Volume: calculated and measured

Ba6PtRu2O12Cl2 (P-3m1)
- calculated, DFT (r2SCAN): 19.35 Å³/atom
- expt.: 19.04 Å³/atom (diffraction)

EuRhAl4Si2 (P4/mmm)
- calculated, DFT (r2SCAN): 17.9 Å³/atom
- calculated, MACE-MPA-0 (machine-learned potential): 18.03 Å³/atom
- calculated, DFT-PBEsol: 17.57 Å³/atom
- expt.: 18.07 Å³/atom (295 K, diffraction)

CuC3N4H5S (P21/c)
- calculated, r2SCAN+rVV10: 10.1 Å³/atom
- expt.: 10.54 Å³/atom (296 K, diffraction)
- expt.: 10.75 Å³/atom (293 K, diffraction)

C-type CrP3O9
- calculated, r2SCAN+U: 11.94 Å³/atom
- expt.: 11.86 Å³/atom (293 K, diffraction)

Tl2Ge2S5 (C2/c)
- calculated, DFT (r2SCAN): 27.29 Å³/atom
- calculated, r2SCAN+rVV10: 26.02 Å³/atom
- expt.: 26.24 Å³/atom (diffraction)

ThOSe (P4/nmm)
- calculated, hybrid DFT (HSE06): 18.97 Å³/atom
- calculated, DFT-PBEsol: 18.6 Å³/atom
- calculated, DFT (LDA): 18.25 Å³/atom
- expt.: 18.88 Å³/atom (100 K, diffraction)
- expt.: 19.10 Å³/atom (diffraction)

ellisite (Tl3AsS3)
- calculated, DFT-PBE: 29.22 Å³/atom
- calculated, DFT-PBEsol: 25.64 Å³/atom
- calculated, DFT (r2SCAN): 27.63 Å³/atom
- expt.: 26.41 Å³/atom (diffraction)

TbPd2Si2 (I4/mmm)
- calculated, DFT (r2SCAN): 16.99 Å³/atom
- calculated, DFT-PBE: 17.28 Å³/atom
- expt.: 16.34 Å³/atom (diffraction)